When NbZrAs [No. 139] is calculated with hybrid DFT (HSE06), the volume is 18 Å³ per atom. We ran hybrid DFT (HSE06) on TaBaO3 [No. 221] and found that its volume is 14 Å³ per atom. When NbLaCa2O6 [No. 146] is calculated with DFT (LDA), the volume is 14 Å³ per atom. We ran MS-PBEl on V4N [No. 65] and found that its volume is 12 Å³ per atom. When Cd2HgSe2Te [P3m1] is calculated with DFT (LDA), the volume is 30 Å³ per atom. We ran r2SCAN+D3(BJ) on P [No. 38] (+1% biaxial strain in the (001) plane) and found that its volume is 21 Å³ per atom. Experiment gives unstrained P (Cmce) a volume of 19.03 Å³/atom (293 K, diffraction). We ran DFT-PBEsol on ordered Mg0.375Hg0.625S0.75Se0.25 [No. 156] and found that its volume is 25 Å³ per atom. When As2Se3 [R-3m] (+1.2% biaxial strain in the (0001) plane) is calculated with HSE06+D3, the volume is 23 Å³ per atom. In the lab, unstrained As2Se3 (P21/c) shows a volume of 25.62 Å³/atom (diffraction). When InCd2KSe4 [No. 121] is calculated with DFT (r2SCAN), the volume is 31 Å³ per atom. When AcSr2NaTe2Se2 [No. 10] is calculated with MACE-MPA-0 (machine-learned potential), the volume is 34 Å³ per atom. We ran PET-OMat-S (machine-learned potential) on K2Mg2SbBi [No. 99] and found that its volume is 34 Å³ per atom. We ran DFT-PBEsol on NiBaF6 [No. 166] (+1% uniaxial strain along [1-100]) and found that its volume is 13 Å³ per atom. We ran r2SCAN+rVV10 on CoLaSi [No. 109] and found that its volume is 20 Å³ per atom. We ran PET-OMat-S (machine-learned potential) on NbTaHfC3 [No. 164] and found that its volume is 12 Å³ per atom. When PdFe4Ta [No. 216] is calculated with DFT-PBEsol, the volume is 12 Å³ per atom. When Sr4SnAs [Cmcm] is calculated with PBEsol0, the volume is 35 Å³ per atom. When Al3IrHf3Si2 [No. 189] is calculated with MACE-MPA-0 (machine-learned potential), the volume is 17 Å³ per atom. When orthorhombic AgCNS [Pnnm] (-3% biaxial strain in the (001) plane) is calculated with DFT (r2SCAN), the volume is 20 Å³ per atom. In experiments on unstrained AgCNS (Pnnm), the volume is 20.16 Å³/atom (diffraction). When Zr6Zn2AlIn3 [I4mm] is calculated with PET-OMAD-S (machine-learned potential), the volume is 20 Å³ per atom. When Al2CS [No. 115] is calculated with PBE0, the volume is 15 Å³ per atom. We ran r2SCAN+D3(BJ) on Ca2Pd3Sn2 [R3m] and found that its volume is 21 Å³ per atom. We ran DFT (LDA) on Ti2HfSiC4 [No. 156] and found that its volume is 13 Å³ per atom. We ran AM05 on PtK2S2 [No. 36] and found that its volume is 25 Å³ per atom. Experimentally, PtK2S2 (Immm) has a volume of 23.82 Å³/atom (diffraction). When CuAgTiZr [No. 99] is calculated with PET-OMat-S (machine-learned potential), the volume is 17 Å³ per atom.